With GGA-PBE, we obtain for Co2GeSi (100) (P21, No. 4) (t_film = 8.9 Å) a work function of 4.50 eV. Calculations on Mo2Re (100) (Fmmm, No. 69) (t_film = 6.2 Å) with DFT-LDA yield a work function of 4.34 eV. Calculations on tetragonal ZrAl3 (100) (t_film = 10.0 Å) with GGA-PBEsol yield a work function of 4.32 eV. Experiment gives ZrAl3 (phase not stated) a work function of 3.31 eV (1400 K, approximate). With GGA-PBE, we obtain for MnP-type CoP (001) (t_film = 10.9 Å) a work function of 4.80 eV. Calculations on the (110) surface of ZrMoSi (Fmmm) (8.8 Å film) with GGA-PBE yield a work function of 3.81 eV. Calculations on Nb2C (11-20) (P-3m1, No. 164) (t_film = 7.8 Å) with GGA-PBE yield a work function of 3.36 eV. Calculations on a film, in (0001) orientation, of Tl (thickness ≈ 14 Å, Cd substituted for the outermost Tl) with SCAN yield a work function of 4.03 eV. With r2SCAN meta-GGA, we obtain for HfTiGe2Si2 (110) (F222, No. 22) (t_film = 6.5 Å) a work function of 4.70 eV. With GGA-PBEsol, we obtain for LiTiO2 (110) (P4/mmm, No. 123) (t_film = 10.5 Å) a work function of 2.35 eV. With GGA-PBE, we obtain for Mg3Zn2O5 (100) (C2/m, No. 12) (t_film = 4.4 Å) a work function of 5.11 eV. With GGA-PBE, we obtain for a (001) film of Pd (about 14 Å thick, with Pt for the outermost Pd) a work function of 5.69 eV. With GGA-PBEsol, we obtain for Y4AgHg2In (11-20) (R-3m, No. 166) (t_film = 7.8 Å) a work function of 3.69 eV. With GGA-PBEsol, we obtain for D022-TiGa3 (100) (t_film = 7.5 Å) a work function of 4.43 eV. Calculations on PtGa (001) (P213, No. 198) (t_film = 9.9 Å) with DFT-LDA yield a work function of 4.93 eV. With GGA-PBEsol, we obtain for Sn2GeSi (010) (Cm, No. 8) (t_film = 8.2 Å) a work function of 4.38 eV. With GGA-PBE, we obtain for the (11-20) surface of Ti2CN (R-3m) (6.1 Å film) a work function of 3.68 eV. With SCAN, we obtain for a film, in (001) orientation, of TiSi2 (thickness ≈ 9 Å, Ta substituted for the outermost Ti) a work function of 4.25 eV. With rev-vdW-DF2, we obtain for a 2D slab of ScGeBiTe4 (R3m, No. 160) (number of layers: 2) (remark: doubtful) a work function of 3.74 eV. Calculations on a film, in (110) orientation, of MnCoAl2 (thickness ≈ 8 Å, In substituted for the outermost Al) with GGA-PBEsol yield a work function of 4.34 eV. With GGA-PBE, we obtain for WMo (010) (Cmmm, No. 65) (t_film = 9.0 Å) a work function of 4.72 eV. Calculations on the (010) surface of NbMn (Cmmm) (6.7 Å film) with DFT-LDA yield a work function of 4.22 eV. Calculations on YFeNiSi2 (100) (I-4m2, No. 119) (t_film = 5.8 Å) with GGA-PBEsol (remark: doubtful) yield a work function of 4.22 eV. With GGA-PBE, we obtain for Si2CGe (11-20) (R3m, No. 160) (t_film = 6.6 Å) a work function of 4.49 eV. With r2SCAN meta-GGA, we obtain for B11 ZrAg (001) (P4/nmm, No. 129) (t_film = 13.1 Å) a work function of 3.99 eV. Calculations on CaF2-type CoSi2 (111) (t_film = 9.2 Å) with RPBE yield a work function of 5.06 eV. In experiments on CoSi2 (Fm-3m), the work function is 4.55 eV (polycrystal). With GGA-PBEsol, we obtain for CoNiB (110) (Fmmm, No. 69) (t_film = 7.1 Å) a work function of 4.85 eV. Calculations on As_Te (site 1 of 2) in a sheet of GeSb2Se2Te2 (1 out of 8) with rVV10 (remark: doubtful) yield a work function of 5.76 eV. Calculations on As substituting for C in a sheet of C (1 in 32) with DFT-LDA (remark: doubtful) yield a work function of 4.58 eV. With GGA-PBE, we obtain for the (11-20) surface of WC-type TaC (P-6m2) (6.0 Å film) a work function of 4.00 eV. Experimentally, TaC (Fm-3m) has a work function of 4.38 eV. With PBE+D3(BJ)+SOC, we obtain for the (0001) surface of Lu (P63/mmc) (16.4 Å film) a work function of 3.35 eV. Measurements on Lu (hcp, P63/mmc) find a work function of 3.3 eV. With PBE+D3, we obtain for a 2D slab of Sr2CuO2I2 (I4/mmm, No. 139) (number of layers: 2) a work function of 5.85 eV. Calculations on a (110) film of Cs (about 8 Å thick) with GGA-PBE yield a work function of 2.11 eV.